Simulation summary

r²SCAN+rVV10 predicts that neutral Ar at an interstitial site (Ar_i) in Al4 Co1 Rh2 [P4/mmm, tetragonal] (28-atom cell, from the pure elements) (remark: doubtful: it includes the strain energy of another functional's geometry) has a defect formation enthalpy ΔH_f of 5.33 eV.
HSE06 gives B1 Cr1 W1(100) [Immm, orthorhombic] (9.1 Å film) a workfunction of 4.43 eV.
r²SCAN gives Ge replacing Sb (Ge_Sb) (site 2 of 3) in Ba2 Pd1 Rh3 Sb4 [C222, orthorhombic] (1 in 12) a ΔE_sub of 0.45 eV.
r²SCAN gives In replacing vanadium (In_V) in L12 VPd3 (1 in 8) a unit cell dimension a of 3.892 Å, an average bond length at the dopant site (12 nearest neighbors) of 2.807 Å and a ΔV/V (per-atom volumes) of 0.805 %.
SCAN+rVV10 gives a freestanding sheet of Br4 Nb1 O1 Tl1 [C2, monoclinic] (2 layers) an electron affinity (EA) of 5.49 eV.
HSE06 gives the neutral La vacancy (V_La) in CsCl-type LaIn [Pm-3m, cubic] (32-atom cell, In-rich) (remark: doubtful: it includes the strain energy of another functional's geometry) a defect formation enthalpy ΔH_f of 0.92 eV.
PET-OMat-S (machine-learned potential) gives In3 Ni1 Rh2 [P-3m1, trigonal] an elastic tensor component C11 of 195.7 GPa, an elastic tensor component C12 of 113.7 GPa, an elastic tensor component C13 of 91.79 GPa, an elastic tensor component C33 of 216.9 GPa and an elastic tensor component C44 of 15.74 GPa.
MACE-MPA-0 (machine-learned potential) gives Co1 Cu3 Ni1 Pt1 [Cm, monoclinic] a formation energy of 0.01 eV atom⁻¹.
HSE06 gives the (100) surface of MgCdSSe [Pmn21] (8.3 Å film) a valence band maximum below the vacuum level of 6.70 eV.
TM predicts that Br2 Ge1 I2 Rb2(001) [I4/mmm, tetragonal] (9.1 Å film) has an electron affinity (EA) of 3.37 eV.
PBEsol predicts that Al1 B2 N2 P1(100) [I-4m2, tetragonal] (5.9 Å film) (remark: doubtful: the cells may differ in a second way, such as a distortion that only some of them made, so their differences needn't come from the stated change) has an electron affinity (EA) of 4.04 eV.
HSE06 gives Ru3 Ti4 [R-3, rhombohedral] (remark: doubtful: it includes the strain energy of another functional's geometry) a formation energy of -0.81 eV atom⁻¹.
PBEsol predicts that the neutral Ru vacancy (V_Ru) (next to 5 Rh and 7 Ru) in Rh3 Ru4 [P63/m, hexagonal] (28-atom cell, Ru-rich) has a defect formation enthalpy ΔH_f of 2.40 eV.
r²SCAN+rVV10+SOC predicts that Cs1 S2 Sc1(11-20) [R3m, rhombohedral] (17.2 Å film) has a calculated smallest valence-to-conduction band gap at the same k-point of 2.121 eV.
r²SCAN+SOC predicts that the neutral Cl vacancy (V_Cl) (5-fold site) in Ag1 Cl3 Cs1 [I4/mmm, tetragonal] (40-atom cell, from the pure elements) (remark: doubtful) has a defect formation enthalpy ΔH_f of 0.80 eV.
HSE06 gives a freestanding sheet of S2 Se4 Zr3 a valence band maximum below the vacuum level of 6.39 eV.
HSE06 gives Ta replacing Hf (Ta_Hf) (9-fold site) in Cu1 Ga3 Hf3 [C2/m, monoclinic] (1 in 18) a DOS within ~0.4 eV of E_F of 0.428 states/eV per atom.
PET-MAD-S 1.6+D3(BJ) (machine-learned potential) gives P1 Sb3 Si2 Zn2 [C2, monoclinic] a formation energy of -0.07 eV atom⁻¹.
HSE06 predicts that Hf3 N4 Sc2(10-10) [P-3m1, trigonal] (8.3 Å film) has a DOS within ~0.2 eV of E_F of 0.284 states/eV per atom.
r²SCAN gives a slab cut parallel to the (001) plane of Cr2 Rh5 (about 10 Å thick ({11-23} on the underlying hexagonal axes), with Ir for the outermost Rh) (remark: doubtful) a magnetic moment per atom of 0.43 μB per atom.
HSEsol gives CmCd3O4 [Pm-3m] (remark: doubtful) a calculated E_g of 0.00 eV.
HSE06 gives As1 Fe2 Ni1(110) [I-4, tetragonal] (12.9 Å film) a magnetic moment per atom of 1.53 μB per atom.
PBEsol gives C1 Nb2 Sb1 [R-3m, rhombohedral] a Debye temperature Θ_D from the average sound velocity of 330.4 K.
PBEsol gives a neutral Ni-on-Co antisite (Ni_Co) (next to 5 Co, 2 Fe and 5 Ni) in Co5 Fe2 Ni5 [C2/m, monoclinic] (36-atom cell, from the pure elements) a defect formation enthalpy ΔH_f of -0.11 eV.
r²SCAN+D3(BJ) gives the (100) surface of PdAl3 [Pnma] (6.7 Å film) a workfunction of 4.09 eV.
HSE06 gives Rh2O3(II)-type Fe2O3(100) (10.3 Å film) a valence band maximum below the vacuum level of 5.38 eV. When Fe2O3 (hematite (alpha, corundum type), R-3c) is measured, the ionisation energy is 6.6 eV (film, photoelectron spectroscopy).
r²SCAN predicts that Ge2 Si5 Sn1 [P-42m, tetragonal] has a volume per atom of 22.4 Å^3/atom.
BEEF-vdW gives Au4 Ge1 Mg5 [P4/mmm, tetragonal] (remark: doubtful) a DOS within ~0.4 eV of E_F of 0.271 states/eV per atom.
r²SCAN+rVV10 gives the neutral S vacancy (V_S) (site 2 of 3) in Mo3 S6 Se2 W1 [Imm2, orthorhombic] (24-atom cell, from the pure elements) a defect formation enthalpy ΔH_f of 3.36 eV.
PET-OMat-S (machine-learned potential) gives As1 Pd2 Te1 [P21/c, monoclinic] (remark: without LO-TO splitting) an ω_max(Γ) of 187 1/cm.
r²SCAN predicts that a neutral native N interstitial (N_i) in N1 Ta1 W1 [P3m1, trigonal] (27-atom cell, from the pure elements) (remark: doubtful) has a defect formation enthalpy ΔH_f of -0.55 eV.
PBEsol+SOC gives a neutral C-on-N antisite in Al4CN2O [I-42m] (40-atom cell) a net spin magnetisation per cell of 0.998 μB, a max. atomic spin moment m_s of 0.206 μB and a magnitude of the largest atomic orbital magnetic moment of 0.000 μB.